Calculated properties

SnSi3O8 in C2 / rigid-ion Morse (force field) / shear modulus (Hill average) 21.66 GPa / Young's modulus (Hill average) 37.70 GPa
MgZnGeO4 in Imma / MACE-MPA-0 (machine-learned potential) / shear modulus (Hill average) 63.53 GPa / Young's modulus (Hill average) 166.2 GPa
B6AsSb5 in P3m1 / SevenNet-0 (machine-learned potential) / shear modulus (Hill average) 43.99 GPa / Young's modulus (Hill average) 117.5 GPa / elastic constant C11 187.0 GPa / elastic constant C12 89.33 GPa / elastic constant C13 79.38 GPa / elastic constant C33 200.0 GPa
KSnAs in P6_3mc / PET-OMat-S (machine-learned potential) / shear modulus (Hill average) 14.38 GPa / Young's modulus (Hill average) 35.79 GPa / elastic constant C11 49.16 GPa / elastic constant C12 17.30 GPa / elastic constant C13 12.18 GPa / elastic constant C33 33.71 GPa
wurtzite GaN in P6_3mc / PBE / shear modulus (Hill average) 102.5 GPa / Young's modulus (Hill average) 256.2 GPa / elastic constant C11 319.4 GPa / elastic constant C12 111.6 GPa / elastic constant C13 81.74 GPa; vs experimental value: shear modulus 121 GPa (wurtzite, single crystal, indentation), Young's modulus 320 GPa, C11 390 GPa (single crystal, 300 K), C12 145 GPa (wurtzite, single crystal, bulk), C13 106 GPa (wurtzite, single crystal, bulk)
rock-salt InN in Fm-3m, on the lattice of ScN / PBE / shear modulus (Hill average) 142.9 GPa / Young's modulus (Hill average) 368.9 GPa / elastic constant C11 502.8 GPa / elastic constant C12 189.9 GPa / elastic constant C44 134.5 GPa
GaAlAs2 in P3m1 / PBE / shear modulus (Hill average) 39.20 GPa / Young's modulus (Hill average) 97.66 GPa / elastic constant C11 121.9 GPa / elastic constant C12 41.26 GPa / elastic constant C13 27.38 GPa
CsHg4As3 in P4/mmm / PET-OMat-S (machine-learned potential) / shear modulus (Hill average) 7.11 GPa / Young's modulus (Hill average) 19.23 GPa / elastic constant C11 36.09 GPa / elastic constant C12 20.08 GPa / elastic constant C13 16.44 GPa / elastic constant C33 23.50 GPa
rock salt SnS in Fm-3m / PBE / shear modulus (Hill average) 31.50 GPa / Young's modulus (Hill average) 79.36 GPa / elastic constant C11 133.0 GPa / elastic constant C12 16.04 GPa / elastic constant C44 20.27 GPa / Poisson's ratio (Hill average) 0.260; vs experimental value: SnS (Pnma): shear modulus 23.1 GPa (at room temperature, from the speeds of sound, on a sintered polycrystal), Young's modulus 39.6 GPa (ultrasonic pulse echo), Poisson's ratio 0.37 (ultrasonic pulse echo)
GaInY2N4 in P4/mmm / PET-MAD-S 1.6 (machine-learned potential) / shear modulus (Hill average) 110.7 GPa / Young's modulus (Hill average) 270.7 GPa / elastic constant C11 333.0 GPa / elastic constant C12 78.05 GPa / elastic constant C13 87.28 GPa / elastic constant C33 294.4 GPa
zinc-blende SiGe in F-43m / Tersoff (force field) / shear modulus (Hill average) 56.96 GPa / Young's modulus (Hill average) 140.1 GPa / energy relative to the P3m1 structure -1.39 meV/atom / Poisson's ratio (Hill average) 0.230 / Vickers hardness (empirical estimate) 8.601 GPa / longitudinal speed of sound in a polycrystal 6.424 km/s
In4SbAs3 in P-43m / PBE / shear modulus (Hill average) 22.76 GPa / Young's modulus (Hill average) 58.68 GPa / elastic constant C11 66.99 GPa / elastic constant C12 36.00 GPa / elastic constant C44 29.46 GPa / Poisson's ratio (Hill average) 0.289